[optB88-vdW] BaBiF6 (R-3m, no. 166), at a pressure of 8 GPa: volume per atom = 14.9 A^3/atom
[PBEsol] HfZrNi2Au (Cmmm, no. 65): volume per atom = 15.7 A^3/atom
[PBEsol] Ta6W (C2/m, no. 12): volume per atom = 17.4 A^3/atom
[SevenNet-l3i5 (machine-learned potential)] Hf3IrPdIn3 (P-6): volume per atom = 20.5 A^3/atom
[PBEsol+D3] Ca5Bi2O2 (P4/mmm, no. 123): volume per atom = 23.1 A^3/atom
[r2SCAN] hexagonal-diamond Ge (P63/mmc): volume per atom = 22.8 A^3/atom [experiment: Ge (Fd-3m): volume = 22.64 Å³/atom (298 K, diffraction)]
[PET-OMat-S+D3(BJ) (machine-learned potential)] C20H12N4S4 (C2/c, no. 15), at a pressure of 1 GPa: volume per atom = 10.3 A^3/atom [experiment: C20H12N4S4 (C2/c) at ambient pressure: volume = 11.37 Å³/atom (293 K, diffraction)]
[PBEsol] ZrPd7 (Fm-3m, no. 225), at a pressure of 3 GPa: volume per atom = 14.9 A^3/atom